Calculated properties

CsPbBr3 (cesium lead tribromide) (space group I4/mcm) by DFT-HSE06 → mean atomic volume 41 Å³/atom; vs experiment: CsPbBr3 (Pnma): volume = 39.66 Å³/atom (293 K, diffraction)
Mg3CdS4 (space group P-43m) by HSE06+BSE → refractive index n at 589 nm with electron-hole interaction 2.312
SnPd5Si (space group P4/mmm) by HISS → DOS near EF (about ±0.2 eV) 0.121 states/eV per atom
Ru5Nb (space group P-62m) by DFT-r2SCAN → ab-plane electron-phonon resistivity at room temperature 33.59 micro-ohm cm, phonon-induced electrical resistivity in the c direction at room temperature 22.58 micro-ohm cm, electron-phonon coupling constant λ 0.697, electron MFP at room temperature 3.055 nm
Al2S2Se (space group Cc) by HISS+SOC → bulk modulus B0 32 GPa
BiAgOSe (space group P4/nmm), (110)-plane biaxial strain: -3% by MN12-SX → computed smallest direct gap 1.398 eV
Co2BaAs2 (space group Fmmm) by DFT-PBEsol (remark: doubtful: it relaxed to a cell whose proportions differ from the given one's by over 8%) → DOS near EF (about ±0.4 eV) 0.830 states/eV per atom, highest Gamma-point phonon wavenumber of the calculated cell 307.9 cm-1
Ag3YGe (space group P4mm) by DFT-PBEsol → c33 125.7 GPa, c44 35.34 GPa, orientationally averaged unscreened plasma frequency 4.502 eV, Drude plasma frequency for light polarized in the basal plane 4.233 eV, ħω_p,c 4.998 eV, bulk resistivity × MFP, directional mean 13.66 10⁻¹⁶ Ω m²
Al2TeSe4 (space group I4/m) by PET-OMAD-S (machine-learned potential) → wavenumber of the lowest-lying optical phonon at the Brillouin zone centre (negative if imaginary) 92.28 cm-1
CaPd2AgZn2 (space group P-3m1) by DFT-PBEsol → computed E_gap 0.0 eV
CsSnTe2S (space group P1) by PET-OMat-S (machine-learned potential) → bulk modulus B0 10 GPa
Cd4SnSe2Te3 (space group R3m) by DFT-PBEsol → wavenumber of the lowest-lying optical phonon at the Brillouin zone centre (negative if imaginary) 35.49 cm-1
Zn3HgPb2Te6 (space group P3m1) by DFT-r2SCAN (remark: without LO-TO splitting) → highest phonon wavenumber at q = 0 (without LO–TO splitting) 173 cm-1
Pd2Rb3KH4 (space group Amm2), uniaxial strain ∥ [010]: -2.4%, transverse dimensions constant by DFT-HSE06 → computed E_gap 1.6 eV
HgF2 (space group Fm-3m) by DFT-PBEsol → ν (Hill average) 0.435, polycrystalline longitudinal sound velocity 3.592 km/s, transverse elastic wave velocity in the polycrystal 1.217 km/s, Debye temperature derived from elastic moduli 170.1 K
Hg2SeTe (space group R3m), (11-20)-plane biaxial strain: +3% by DFT-r2SCAN → strain energy per atom 12.10 meV/atom, half-trace of the in-plane stress tensor (compression negative) 1.996 GPa
Pb4Se2STe (space group Cmmm) by rSCAN (remark: doubtful: it includes the strain energy of another functional's geometry) → heat of formation -0.6 eV/atom
CdMg4S4Se (space group I-4m2), -4.5% biaxial strain in the (110) plane, other dimensions held by DFT-HSE06 → computed E_gap 3.9 eV
PbBaSe2 (space group R-3m) by DFT-HSE06 → computed smallest direct gap 2.271 eV, hole effective mass mh* harmonically averaged over directions 0.379 m₀
Zr5GeTa2C2 (space group I4/mmm) by DFT-HSE06 → DOS near EF (about ±0.4 eV) 0.540 states/eV per atom, highest Gamma-point phonon wavenumber of the calculated cell 585.3 cm-1
Pb2Fe2OS2F2 (space group I4/mmm), at 4 GPa by DFT-HSE06 → magnetic moment 0.9 μB/atom
SnAg7 (space group Fm-3m), (111)-plane biaxial strain: +1% by DFT-PBEsol → mean atomic volume 18 Å³/atom
Zr2Mg3 (space group R-3m) by rVV10 → DOS near EF (about ±0.2 eV) 0.798 states/eV per atom
MgLa2SiO6 (space group I4/m), +2.4% biaxial strain in the (001) plane, other dimensions held by DFT-HSE06 → computed E_gap 5.1 eV